Calculated properties

| Crystal | Space group | experimental value | Theory | Computed bandgap energy [eV] |
|---|---|---|---|---|
| Sc2TeO6 | P321 | - | DFT-HSE06 | 5.0 |
| tetragonal Zn$_{4}$BeS$_{5}$ | I-4m2, #119 | - | DFT-HSE06 | 3.8 |
| monoclinic YBiO$_{4}$ | P2/c, #13 | - | DFT-HSE06 | 2.2 |
| calcite lutetium orthoborate | - | - | r2SCANh | 6.7 |
| hexagonal KNbS$_{2}$ | P6$_{3}$/mmc, #194 | - | DFT-HSE06 | 1.4 |
| monoclinic Cs$_{2}$Mo$_{3}$O$_{10}$ | C2/c, #15 | - | r2SCANh | 4.8 |
| triclinic La$_{4}$In$_{4}$O$_{11}$ | P1, #1 | - | DFT-HSE06 | 2.0 |
| rhombohedral Mg$_{3}$MoO$_{6}$ | R3, #146 | - | DD-r2SCANH with spin-orbit coupling | 4.7 |
| orthorhombic Ga$_{5}$As$_{3}$Se$_{3}$ | Pmm2, #25 | Ga2.5As1.5Se1.5 (alloy, sphalerite, F-43m): band gap 1.6 eV (conductivity and Hall vs temperature) | DD-r2SCANH with spin-orbit coupling | 1.5 |
| monoclinic tristrontium aluminate | C2/c, #15 | Sr3Al2O6 (Pa-3): band gap 6.3 eV | DFT-HSE06 | 5.1 |
| ZnAlSbTe | Pmc21 | - | DFT-HSE06 | 2.0 |
| cubic CsNbN$_{2}$ | Fd-3m, #227 | - | DFT-r2SCAN | 2.0 |
| sinoite (disilicon dinitride oxide) | - | - | DFT-HSE06 | 6.7 |
| rhombohedral CdGaAsS | R3m, #160 | - | HSE06+D3 | 1.6 |
| yttrium hafnate pyrochlore | - | - | DD-r2SCANH with spin-orbit coupling | 5.7 |
| triclinic BaSc$_{2}$(SO$_{3}$)$_{4}$ | P-1, #2 | - | r2SCANh | 4.9 |
| ZnCN2 | I-42d | band gap 4.32 eV (indirect gap) | r2SCAN+rVV10 | 3.8 |
| orthorhombic distrontium germanide | - | - | r2SCAN+rVV10 | 0.7 |
| rhombohedral InSbTe$_{3}$ | R3m, #160 | - | DFT-HSE06 | 0.7 |
| monoclinic Ca$_{4}$Fe$_{9}$O$_{17}$ | C2, #5 | - | DFT-HSE06 | 0.0 |
| orthorhombic Al$_{2}$HfO$_{5}$ | Cmcm, #63 | - | DFT-HSE06 | 6.8 |
| hexagonal NbMoS$_{4}$ | P-6m2, #187 | - | rev-vdW-DF2 | 0.0 |
| pyrite platinum diphosphide | - | - | an optimally tuned hybrid with spin-orbit coupling | 1.5 |
| rhombohedral sodium orthotellurate | R-3, #148 | - | DD-r2SCANH with spin-orbit coupling | 5.7 |